DFT results

BaCu2Si (space group No. 160) / DFT-PBEsol / mean atomic volume 21.0 Å³/atom
Hg3SnSe3Te (space group No. 38) / WC / mean atomic volume 24.7 Å³/atom
ordered Ba0.5Sr0.5LiP (space group No. 164) / DFT (LDA) / mean atomic volume 22.5 Å³/atom
Ta5VIrSb (space group No. 25) / SevenNet-l3i5 (machine-learned potential) / mean atomic volume 17.5 Å³/atom
CoOF (space group No. 92), parallel magnetic moments / DFT (r2SCAN) / mean atomic volume 9.7 Å³/atom
YbScRh2Te2 (space group P-4m2) / DFT-PBEsol / mean atomic volume 21.0 Å³/atom
NbMo2PtTe8 (space group P2/m) / optB88-vdW / mean atomic volume 27.8 Å³/atom
Eu3MgPt4 (space group No. 123) / PET-OMat-S (machine-learned potential) / mean atomic volume 21.4 Å³/atom
NiAgRh3 (space group No. 8) / DFT-PBEsol / mean atomic volume 13.6 Å³/atom
CsCuF6 (space group R-3), +1.5% biaxial strain in the (10-10) plane / PET-OMAD-S (machine-learned potential) / mean atomic volume 16.9 Å³/atom
ZrV2NiSi2 (space group No. 166) / DFT (r2SCAN) / mean atomic volume 16.6 Å³/atom
La4PS7 (space group No. 115) / hybrid DFT (HSE06) / mean atomic volume 22.4 Å³/atom
ThSF2 (space group No. 59) / DFT (r2SCAN) / mean atomic volume 16.2 Å³/atom
BaAl2ZrO6 (space group P4/mmm) / DFT-PBEsol / mean atomic volume 10.4 Å³/atom
Ru2PtPdNi4 (space group Pmm2), +1% biaxial strain in the (010) plane / PET-OMAD-S (machine-learned potential) / mean atomic volume 12.4 Å³/atom
Pd5Cu (space group P-62m) / EAM (force field) / mean atomic volume 14.4 Å³/atom
L10 FePt, under 8 GPa / WC / mean atomic volume 13.1 Å³/atom [measured: FePt (P4/mmm) at ambient pressure: volume = 13.70 Å³/atom (diffraction)]
CoCu5Ni2 (space group I4/mmm) / EAM (force field) / mean atomic volume 11.5 Å³/atom
NbNiSi3 (space group Cmmm), -1.6% uniaxial strain along [001] / DFT-PBEsol / mean atomic volume 14.0 Å³/atom
YMn2Sn2 (space group No. 139) / DFT-PBEsol (remark: not the ground state) / mean atomic volume 19.8 Å³/atom
In2Al2NP3 (space group Pmm2) / GFN1-xTB (tight binding) / mean atomic volume 21.1 Å³/atom
B4SbAs3 (space group No. 215) / DFT (LDA) / mean atomic volume 14.3 Å³/atom
SbTeO (space group No. 139) / LAK / mean atomic volume 23.2 Å³/atom
ordered Ge0.5Si0.5O2 (space group No. 43), +1.5% [001] uniaxial strain / SevenNet-l3i5+D3(BJ) (machine-learned potential) / mean atomic volume 15.2 Å³/atom